{"formula": "MgZnHfSnO6", "sg": "R3", "case": "+2.4% uniaxial strain along [0001]", "xc": "GW (G0W0@PBE)", "theoretical band gap [eV]": 4.86}
{"formula": "ordered In0.6Ga0.4As", "sg": "R3m, #160", "case": "(11-20)-plane biaxial strain: +1.6%, cell clamped out of plane", "xc": "LDA", "energy relative to the unstrained cell [meV/atom]": 5.888, "mean in-plane stress, positive in tension [GPa]": 2.252}
{"formula": "KSrCO3F", "sg": "P-6m2, #187", "case": "in the unit cell of KCaCO3F", "xc": "GLLB-SC", "remark": "doubtful", "electron effective mass [electron masses]": 2.07}
{"formula": "face-centered cubic wolfram", "xc": "vdW-DF", "density of states within about 0.2 eV of the Fermi level [states/eV per atom]": 1.329, "mean Fermi velocity [10⁵ m/s]": 4.632}
{"formula": "ordered GaSb0.5As0.5", "sg": "Pmn2_1, #31", "xc": "PBEsol+D3(BJ)", "formation energy [eV per atom]": -0.15}
{"formula": "Hf3SiO8", "sg": "P-43m, #215", "case": "in the unit cell of Hf3TiO8", "xc": "MACE-MPA-0+D3(BJ) (machine-learned potential)", "longitudinal speed of sound in a polycrystal [km/s]": 6.134, "transverse speed of sound in a polycrystal [km/s]": 3.099, "elastic Debye temperature [K]": 469.4}
{"formula": "ordered In0.75Ga0.25P", "sg": "P-4m2, #115", "case": "-1.6% (001) biaxial strain", "measured": "In0.75Ga0.25P (P63mc): band gap 1.6 eV (nanostructure, 10 K, photoluminescence assigned to band-to-band emission)", "xc": "PBE", "theoretical band gap [eV]": 0.61}
{"formula": "HfSnSeS3", "case": "isolated sheet, +1.6% in-plane uniaxial strain perpendicular to the shortest lattice vector", "xc": "PBE", "ionization energy [eV]": 6.47}
{"formula": "Ga2AlNAs2", "sg": "I-4m2, #119", "xc": "PBEsol+D3(BJ)", "formation energy [eV per atom]": -0.17}
{"formula": "gallium indium aluminum nitride (GaInAlN3)", "sg": "Imm2, #44", "xc": "MACE-MPA-0 (machine-learned potential)", "formation energy [eV per atom]": -0.24}
{"formula": "magnesium cadmium iron oxide (Mg2CdFeO4)", "sg": "P4/mmm, #123", "case": "under 2.5 GPa", "xc": "SevenNet-l3i5 (machine-learned potential)", "volume [Å³ per atom]": 12.0}
{"formula": "ordered Ga0.5Al0.5P", "sg": "P3m1, #156", "xc": "r²SCAN", "volume [Å³ per atom]": 20.4}